Experimentally, unstrained Ag2PbP2O7 (P-1) has a volume of 14.17 Å³/atom (diffraction). Within SevenNet-l3i5 (machine-learned potential), triclinic silver lead pyrophosphate (Ag2PbP2O7) in P-1, #2 (ε_[100] = -1%, uniaxial) is found to have a volume of 14.9 Å³/atom.

Within DFT-PBE, tetragonal ordered Cd0.5Hg0.5S0.5Te0.5 in P4/mmm, #123 is found to have a volume of 25.3 Å³/atom.

Within DFT-PBEsol, Hf2N in P42/mnm (+2.4% biaxial strain in the (110) plane) is found to have a lattice constant a of 5.318 Å, a lattice constant c of 3.298 Å, a density of 13.22 g/cm³, a mean distance to the nearest neighbour of 2.217 Å, a shortest distance from N to its first shell of neighbours of 2.186 Å and a longest distance from N to its first shell of neighbours of 2.279 Å.

Within rev-vdW-DF2, orthorhombic Al3B3N5P in Amm2, #38 is found to have a lattice constant a of 6.384 Å, a lattice constant b of 2.975 Å, a lattice constant c of 15.64 Å, a density of 2.398 g/cm³ and a mean distance to the nearest neighbour of 1.613 Å.

Within DFT-PBEsol, monoclinic Ga3Al2InSb6 in Cm, #8 (ε_[100] = +1.6%, uniaxial) is found to have a lattice constant a of 6.317 Å, a lattice constant b of 16.67 Å, a lattice constant c of 6.272 Å, a density of 6.510 g/cm³, a mean distance to the nearest neighbour of 2.836 Å and a shortest distance from In to its first shell of neighbours of 2.993 Å.

Within HSE06@PBE, orthorhombic HfSn2SiO8 in Pmmm, #47 (biaxially strained by +1% in the (001) plane) is found to have a calculated smallest direct gap of 3.378 eV.

trigonal Ga2AlP3 in P3m1, #156 was studied in DFT-PBEsol, where its volume equals 20.2 Å³/atom.

Within PBE0@PBE, Na4HgP2 in R-3m is found to have a calculated band gap of 2.29 eV.

Within PET-OMAD-S (machine-learned potential), tetragonal Zr4CP4 in I4/mmm, #139 (remark: doubtful: the cell is unstable against strain in DFT) is found to have a shear modulus (Hill average) of 16.95 GPa, a Young's modulus (Hill average) of 47.83 GPa, an elastic constant C11 of 167.7 GPa, an elastic constant C12 of 77.67 GPa, an elastic constant C13 of 61.49 GPa and an elastic constant C33 of 103.2 GPa.

As measured, CdSe (zincblende, F-43m) at ambient pressure has a zone-centre TO phonon of 169 cm⁻¹ (300 K). zincblende cadmium selenide (6 GPa) was studied in DFT (r2SCAN) (remark: without LO-TO splitting), where its top optical phonon equals 192 cm-1.

Within DFT (r2SCAN), cubic Zr4C3N in Pm-3m, #221 (using the Ti4C3N cell parameters) (remark: doubtful) is found to have a density of states within about 0.2 eV of the Fermi level of 0.169 states/eV per atom.

tetragonal BaSr2Ti3O9 in P4/mmm, #123 was studied in LAK, where its mean electron mass equals 0.64 m_e.

rhombohedral Cd3Mg4S4Se3 in R3m, #160 (biaxially strained by +2.4% in the (11-20) plane) was studied in DFT (LDA), where its mean electron mass equals 0.16 m_e.

rhombohedral CuAsTe2 in R-3m, #166 was studied in DFT-PBEsol (remark: without LO-TO splitting), where its top optical phonon equals 172 cm-1.

Within DFT (r2SCAN), tetragonal iridium oxide (IrO2) in P4_2/mnm, #136 (ε_[110] = -1%, uniaxial) is found to have a lowest optical phonon at the zone centre (negative if imaginary) of 176.2 cm⁻¹.

monoclinic YGa2AlN4 in Pm, #6 (biaxially strained by +1.6% in the (001) plane) was studied in PET-OMAD-S (machine-learned potential), where its volume equals 12.8 Å³/atom.

Within MACE-MPA-0 (machine-learned potential), trigonal Ge3Hf2SnO9 in P3m1, #156 is found to have a bulk modulus of 108 GPa.

HfZrSe4 in I-4m2 was studied in PET-OMat-S+D3(BJ) (machine-learned potential), where its volume equals 25.2 Å³/atom.

Within DFT-PBEsol, rhombohedral La2FeAlO6 in R-3, #148 is found to have a volume of 10.8 Å³/atom.

Within DFT-PBE, orthorhombic Si2CGe in Pmn2_1, #31 (biaxially strained by -2.25% in the (001) plane) is found to have a density of states within about 0.2 eV of the Fermi level of 0.134 states/eV per atom and a mean in-plane stress, positive in tension of -4.667 GPa.

When MgSO4 (Cmcm) is measured, the volume is 10.96 Å³/atom (4 K, diffraction). Within DFT-PBEsol, α-magnesium sulfate is found to have a volume of 11.8 Å³/atom.

Within MACE-MPA-0 (machine-learned potential), LiAg2 in Fd-3m (-2% biaxial strain in the (001) plane) is found to have a volume of 20.0 Å³/atom.

orthorhombic GeSnO3 in Amm2, #38 was studied in DFT-PBEsol, where its calculated band gap equals 0.93 eV.

Within DFT (LDA), monoclinic Ta3VSe10 in Pm, #6 is found to have a density of 6.266 g/cm³, a mean distance to the nearest neighbour of 2.416 Å, a lattice constant a of 7.932 Å, a lattice constant b of 4.972 Å, a lattice constant c of 9.825 Å and a β of the conventional cell of 108.9 °.